Computed values

| Formula | Theory | V/N [Å³ per atom] | experiment |
|---|---|---|---|
| CsCl-type HfRu | RPBE | 17.4 | volume 16.90 Å³/atom (diffraction) |